First-principles data

Compound & Symmetry & System & Method & Remark & Result & experiment \\
\hline
MgHgS2 & No. 156 & - & HSE06 & - & a-axis lattice constant 4.114 Å; c lattice constant 13.28 Å; ρ 4.931 g/cc; mean NN distance 2.493 Å; minimum first-shell coordination distance d_min of S 2.453 Å; longest center-to-vertex distance in the S coordination polyhedron 2.567 Å & - \\
HfSiGe2O8 & No. 65 & - & r2SCAN & - & hole eff. mass (directional harmonic avg.) 1.764 m₀ & - \\
Ba2SrO3 & No. 63 & - & r2SCAN & - & calculated VBM–CBM gap 3.1 eV & - \\
Sn3Si5 & No. 160 & - & HSE06 & - & formation energy from the elements 0.2 eV/atom & - \\
orthorhombic perovskite KNbO3 & - & under biaxial strain of +1.6% in the (010) plane, other dimensions fixed & WC & - & calculated Eg (direct) 2.940 eV & - \\
YNi3Cu2 & P6/mmm & +1.5% biaxial strain in the (0001) plane & HSE06 & - & volume per atom 14 Å^3/atom & - \\
W4CuGa & I422 & - & r2SCAN & - & volume per atom 15 Å^3/atom & - \\
LaTiCu2Ga & No. 119 & - & r2SCAN & - & ρ 6.862 g/cc; mean NN distance 2.651 Å; a-axis lattice constant 4.058 Å; c lattice constant 11.27 Å; Cu-site bond length averaged over the 5 nearest neighbours 2.552 Å & - \\
Sr2PtO4 & No. 65 & - & HSE06 & doubtful: it includes the strain energy of another functional's geometry & formation energy from the elements -1.9 eV/atom & - \\
K2LiYI6 & R3 & - & PET-MAD-S 1.6 (machine-learned potential) & - & Hill shear modulus 3.63 GPa; VRH Young's modulus 10.03 GPa; c11 23.07 GPa; c12 14.88 GPa; c13 8.83 GPa; c33 17.26 GPa & - \\
Al & No. 191 & - & PBEsol & - & lowest zone-center optical phonon frequency (negative if imaginary) -78.20 cm⁻¹ & - \\
Al5Ge & No. 65 & - & HSE06 & doubtful: it includes the strain energy of another functional's geometry & formation energy from the elements 0.1 eV/atom & - \\
HfTi2Au9 & No. 164 & - & PBEsol & - & magnetic moment per atom 0.3 Bohr magnetons per atom & - \\
SnSi3Ge2N8 & No. 6 & - & r2SCAN & - & ε(0) 10 & - \\
NbCoIrSi2 & I-4m2 & - & TM & - & volume per atom 14 Å^3/atom & - \\
Cd2ZnSeTe2 & P3m1 & - & PBEsol & - & calculated VBM–CBM gap 0.4 eV & - \\
Ca2Al2S2Se3 & No. 164 & - & HSE06+D3 & - & calculated VBM–CBM gap 2.1 eV & - \\
MgTaAu2 & No. 139 & - & PBEsol & - & polycrystalline Poisson's ratio ν (Hill average) 0.379; intraband plasma energy for polarisation parallel to the basal plane 4.883 eV; ωp ∥ c 4.895 eV; (ρλ)_ab 11.50 10⁻¹⁶ Ω m²; ρ0 × λ (∥ c) 11.41 10⁻¹⁶ Ω m² & - \\
Cs2BaSn2Te4 & No. 12 & - & r2SCAN & - & formation energy from the elements -1.1 eV/atom & - \\
Hf3Pt2 & No. 12 & - & r2SCAN & - & volume per atom 21 Å^3/atom & - \\
MnCo3 & No. 166 & - & r2SCAN & - & magnetic moment per atom 2.3 Bohr magnetons per atom & Co0.75Mn0.25 (alloy, Fm-3m): saturation moment per atom 0.5 μB (magnetisation) \\
Zn2RhCu & P4mm & - & PBEsol & - & D(E) averaged from about 0.2 eV below to about 0.2 eV above EF 0.430 states/eV per atom; average electron speed at the Fermi level 5.196 10⁵ m/s; c11 144.4 GPa; c12 159.8 GPa; c13 143.3 GPa; c33 193.2 GPa & - \\
PbSnS2 & No. 186 & - & TASK & - & calculated VBM–CBM gap 1.5 eV & PbSnS2 (Pnma): optical gap 1.05 eV \\
CaLuS2 & No. 123 & in the unit cell of CaLaS2 & PBEsol & - & D(E) averaged from about 0.2 eV below to about 0.2 eV above EF 0.328 states/eV per atom; average electron speed at the Fermi level 7.126 10⁵ m/s & - \\